Within HSE06@PBE, ordered Mg$_{0.5}$Cd$_{0.25}$Zn$_{0.25}$O in P3m1 (P3m1 chemical order, 40% hetero-pairs) is found to have a calculated E$_{gap}$ of 2.34 eV.
rock-salt InTe (-1% [001] uniaxial strain) was studied in PBE (remark: without LO-TO splitting), where its top zone-centre optical mode equals 89 1/cm.
Within PBE, Hf2NbSiO8 in Cmm2 is found to have a D$_{calc}$ of 7.445 g/cm3, a ⟨d$_{NN}$⟩ of 1.926 Å, an a-axis lattice constant of 6.598 Å, a b of 6.678 Å, a length of lattice vector c of 6.135 Å and a Nb-site bond length averaged over the 6 nearest neighbours of 2.051 Å.
As measured, YNbO4 (monoclinic fergusonite, C2/c) has a band gap of 4.55 eV (powder, UV-vis diffuse reflectance). YNbO4 in Cmmm was studied in HSE06@PBE, where its calculated minimum direct band gap equals 4.474 eV.
Zn$_5$PbS$_3$Se$_3$ in Cm was studied in r2SCAN, where its electron effective mass m* equals 0.23 mₑ.
Within MEAM (force field), wurtzite AlN in P63mc (-1.6% uniaxial strain along [11-20]) is found to have a strain energy E$_s$ of 1.683 meV atom⁻¹ and a σ (uniaxial, tension positive) of -3.347 GPa.
Within LDA, SnMoS$_2$Te$_2$ in P-6m2 (under 6 GPa) is found to have a mean atomic volume of 20.2 A^3/atom.
Bi$_3$Sb$_2$Te$_5$ in R-3m (uniaxial [0001] strain of +2%, laterally clamped) was studied in PBEsol, where its density of states within about 0.2 eV of the Fermi energy equals 0.586 states/eV per atom, its strain energy E$_s$ equals 2.056 meV atom⁻¹ and its σ (uniaxial, tension positive) equals 0.933 GPa.
SnAuLi$_2$ in F-43m was studied in PBEsol+D3(BJ), where its density of states within about 0.2 eV of the Fermi energy equals 0.239 states/eV per atom and its average electron speed at the Fermi level equals 10.84 10⁵ m/s.
ZrHf$_2$Si$_2$N$_5$ in I4/mmm was studied in PBE, where its density of states within about 0.2 eV of the Fermi energy equals 0.344 states/eV per atom.
Within PBE, CdLiF$_3$ in Pm-3m is found to have a G$_H$ of 40.26 GPa, an E$_{VRH}$ of 104.7 GPa, a C11 of 160.9 GPa, a C12 of 50.35 GPa and a C44 of 32.50 GPa.
Within r²SCAN+D3(BJ), In$_3$SrKP$_4$ in P-43m is found to have an electron effective mass m* of 0.10 mₑ.
MgZnO2 in Pmn21 was studied in rigid-ion Morse (force field), where its G$_H$ equals 22.87 GPa and its E$_{VRH}$ equals 64.54 GPa.
ordered Ga$_{0.5}$Al$_{0.5}$N in P3m1 (uniaxial [0001] strain of -2.25%, laterally clamped) was studied in PET-OMat-S (machine-learned potential), where its lowest optical phonon frequency at Γ (imaginary shown as negative) equals 183.4 1/cm.
Within PBE+D3(BJ), CuAu-ordered Ga$_{0.5}$Al$_{0.5}$As (+3% [100] uniaxial strain) is found to have a m$_h$* (harmonic average over directions) of 0.172 mₑ.
Within PBEsol, Al$_2$Cu$_5$Rh in R-3m is found to have a D$_{calc}$ of 7.950 g/cm3, a ⟨d$_{NN}$⟩ of 2.465 Å, an a-axis lattice constant of 4.104 Å, a length of lattice vector c of 20.39 Å and a Rh-site bond length averaged over the 14 nearest neighbours of 2.697 Å.
ordered InGa$_{0.5}$Al$_{0.5}$O$_3$ in R3 was studied in PBEsol, where its a-axis lattice constant equals 5.171 Å, its length of lattice vector c equals 14.02 Å, its D$_{calc}$ equals 6.482 g/cm3, its ⟨d$_{NN}$⟩ equals 1.962 Å, its min. Ga–1NN distance equals 1.954 Å and its distance from gallium to the furthest atom in its first coordination sphere equals 2.070 Å.
Al$_2$Fe$_2$CdO$_7$ in C2/c was studied in r2SCAN, where its net magnetization equals 0.00 μB per atom.
Within PBEsol, MgAgLiTe$_2$ in C2/m is found to have a calculated E$_{gap}$ of 0.00 eV.
Within PET-OMat-S (machine-learned potential), FeCo3 in Pmmm (+2% uniaxial strain along [010]) is found to have a mean atomic volume of 11.1 A^3/atom.
Within PBEsol, KCsHCl in P4mm (+2.4% [001] uniaxial strain) (remark: doubtful) is found to have a m$_h$* (harmonic average over directions) of 1.123 mₑ.
Hf$_3$N$_4$ in I-43d (+0.8% equibiaxial strain in (001)) was studied in SevenNet-l3i5 (machine-learned potential), where its strain energy E$_s$ equals 0.548 meV atom⁻¹ and its avg. in-plane stress (+ = tension) equals 0.722 GPa.
Within rev-vdW-DF2, ScB2N3 in P63/mcm is found to have a D$_{calc}$ of 2.269 g/cm3, a ⟨d$_{NN}$⟩ of 1.554 Å, an a-axis lattice constant of 4.860 Å, a length of lattice vector c of 7.771 Å and a Sc-site bond length averaged over the 3 nearest neighbours of 2.028 Å.
Within PET-OMAD-S (machine-learned potential), Ta$_4$GeC$_3$ in P-43m (+1.5% [001] uniaxial strain) (remark: without LO-TO splitting) is found to have a top zone-centre optical mode of 679 1/cm.